{"formula": "In4AlGaSe3S3", "sg": "Cm", "xc": "HSE06@PBE", "computed lowest direct bandgap [eV]": 2.088}
{"formula": "CoAl₄", "sg": "R3̄m, #166", "xc": "DFT-PBE", "volume per atom [Å³/atom]": 14.8}
{"formula": "ThVB₄", "sg": "Cmmm, #65", "xc": "SevenNet-0 (machine-learned potential)", "bulk modulus B0 [GPa]": 224}
{"formula": "L12 Ag₃In", "sg": "Pm3̄m, #221", "xc": "SevenNet-l3i5 (machine-learned potential)", "polycrystalline shear modulus in the Voigt-Reuss-Hill approximation [GPa]": 8.62, "modulus of elasticity (Hill average) [GPa]": 24.96, "elastic stiffness c11 [GPa]": 92.12, "elastic stiffness c12 [GPa]": 71.18, "elastic stiffness c44 [GPa]": 7.57, "Poisson's ratio (Hill)": 0.447, "measured": "Ag3In (alloy, P63/mmc): Young's modulus 82.3 GPa (303 K, nanoindentation)"}
{"formula": "Ga2TiO5", "sg": "C2/c", "case": "-0.8% uniaxial strain along [010]", "xc": "DFT-PBE", "unit-cell parameter a [Å]": 10.15, "lattice constant b [Å]": 4.989, "cell parameter along the c axis [Å]": 7.076, "theoretical density [g/cm^3]": 5.281, "⟨dNN⟩ [Å]": 1.928, "minimum first-shell distance around O [Å]": 1.881}
{"formula": "SnGe2", "sg": "P3m1", "xc": "DFT-PBEsol", "formation enthalpy [eV per atom]": 0.05}
{"formula": "TaTiO₄", "sg": "Cmmm, #65", "xc": "SevenNet-l3i5 (machine-learned potential)", "volume per atom [Å³/atom]": 11.5}
{"formula": "half-Heusler IrMnSb", "sg": "F-43m", "case": "-1.2% uniaxial strain along [001]", "xc": "DFT-PBEsol", "magnetic moment [Bohr magnetons per atom]": 1.00, "measured": "unstrained IrMnSb (C1_b half-Heusler, F-43m): saturation moment per atom 1.27 μB"}
{"formula": "ordered In₀.₄Ga₀.₂Al₀.₄N", "sg": "R3m, #160", "xc": "PET-MAD-S 1.6 (machine-learned potential)", "polycrystalline shear modulus in the Voigt-Reuss-Hill approximation [GPa]": 83.68, "modulus of elasticity (Hill average) [GPa]": 216.0, "elastic stiffness c11 [GPa]": 302.5, "elastic stiffness c12 [GPa]": 108.3, "elastic stiffness c13 [GPa]": 89.08, "elastic stiffness c33 [GPa]": 374.8}
{"formula": "ordered Ge₀.₅Si₀.₅O₂", "sg": "Pmn2₁, #31", "xc": "DFT-r2SCAN", "me* [m_e]": 0.40}
{"formula": "ZrTi2N3", "sg": "Immm", "xc": "DFT-PBEsol", "density of electronic states g(E) within roughly 0.2 eV on either side of the Fermi level [states/eV per atom]": 0.408}
{"formula": "ordered In₀.₅Al₀.₅P₀.₂₅As₀.₇₅", "sg": "Pm, #6", "xc": "DFT-r2SCAN", "harmonic mean of the directional hole effective masses [m_e]": 0.394}
{"formula": "MoHfCN", "sg": "I4̄m2, #119", "xc": "DFT-r2SCAN", "theoretical density [g/cm^3]": 11.13, "⟨dNN⟩ [Å]": 2.159, "unit-cell parameter a [Å]": 4.464, "cell parameter along the c axis [Å]": 9.000, "mean distance between the molybdenum site and the 6 closest atoms [Å]": 2.245}
{"formula": "ordered Hf₀.₅Ti₀.₅N", "sg": "P4/mmm, #123", "xc": "DFT-PBE", "θD^el [K]": 620.8}
{"formula": "B20 RuSi", "xc": "DFT-PBE", "remark": "doubtful: the gap is so narrow that the bands may be inverted", "harmonic mean of the directional hole effective masses [m_e]": 1.368}
{"formula": "CaZn₃O₄", "sg": "I4̄2m, #121", "xc": "DFT-PBE", "computed bandgap energy [eV]": 1.50}
{"formula": "ordered AgCl₀.₅Br₀.₅", "sg": "Fd3̄m, #227", "xc": "PET-MAD-S 1.6 (machine-learned potential)", "formation enthalpy [eV per atom]": -0.59}
{"formula": "ordered In₀.₅Al₀.₅As", "sg": "P3̄m1, #164", "xc": "MACE-MPA-0 (machine-learned potential)", "lowest zone-centre optic mode frequency (negative when imaginary) [cm^-1]": 76.61}
{"formula": "Ti₂W₂Cu", "sg": "Cm, #8", "xc": "MACE-MPA-0 (machine-learned potential)", "formation enthalpy [eV per atom]": 0.07}
{"formula": "In₂AlP₂Bi", "sg": "P3m1, #156", "xc": "PET-OMAD-S (machine-learned potential)", "formation enthalpy [eV per atom]": -0.12}
{"formula": "TaWTe₄", "case": "sheet", "xc": "DFT-PBE", "formation enthalpy [eV per atom]": -0.19}
{"formula": "wurtzite ZnS", "sg": "P63mc", "xc": "DFT-r2SCAN", "volume per atom [Å³/atom]": 19.6, "measured": "volume 19.81 Å³/atom (diffraction)"}
{"formula": "ordered Ge₀.₁₂₅Si₀.₈₇₅", "sg": "P4̄3m, #215", "case": "(001) in-plane biaxial strain of -0.75%", "xc": "Tersoff (force field)", "energy relative to the unstrained structure [meV per atom]": 1.130, "mean in-plane stress σ∥ (positive = tensile) [GPa]": -1.138}
{"formula": "SiO₂", "sg": "Fd3̄m, #227", "case": "+3.6% [001] uniaxial strain, lateral dimensions fixed", "xc": "PBE+D3(BJ)", "energy relative to the unstrained structure [meV per atom]": 12.37, "stress along the uniaxial loading direction (positive for tension) [GPa]": 6.447}